[PBE0@PBE] Bi₂Te₂S, freestanding sheet: calculated Eg (direct) = 2.362 eV
[rev-vdW-DF2] TiSiC₂ in P3m1, #156: calculated Eg (direct) = 0.662 eV
[GGA-PBEsol] BaSrZr2O6 in Pmm2, +1.5% uniaxial strain along [001]: calculated Eg (direct) = 3.584 eV
[HSE06@PBE] Cs2InAlCl6 in Fm-3m: calculated Eg (direct) = 3.950 eV
[PBE0] zinc-blende BP in F-43m: calculated Eg (direct) = 5.048 eV; vs experiment: BP (F-43m): smallest direct gap = 4.25 eV (film, photo- and electroreflectance)
[GGA-PBEsol] ordered Ga₀.₇₅Al₀.₂₅N in P3m1, #156, -0.5% biaxial strain parallel to (101̄0): calculated Eg (direct) = 2.317 eV; vs experiment: Ga0.75Al0.25N (alloy, P63mc): band gap = 3.95 eV (film, 106 nm, 300 K, spectroscopic ellipsometry)
[PBEsol+D3] ordered Ge₀.₅Sn₀.₂₅Si₀.₂₅O₂ in Immm, #71, -2.4% biaxial strain parallel to (010), zero out-of-plane strain: calculated Eg (direct) = 2.306 eV
[optB88-vdW] FePS₃ in C2/m, #12, +2.4% biaxial strain parallel to (001) (remark: not the ground state): calculated Eg (direct) = 0.259 eV
[r²SCAN+rVV10] Ga₅AlN₆ in R3, #146, -1.6% biaxial strain parallel to (0001): calculated Eg (direct) = 2.785 eV
[HSE06@PBE] In₂Si₂O₇ in C2/m, #12, constrained to the In₂Ge₂O₇ lattice: calculated Eg (direct) = 3.950 eV
[HSE06@PBE] Ga₃AsP₂O₁₂ in C2, #5, -1.6% biaxial strain parallel to (001): calculated Eg (direct) = 5.955 eV
[HSE06@PBE] Ga5Al3N8 in Cm, +1.2% biaxial strain in the (001) plane: calculated Eg (direct) = 3.638 eV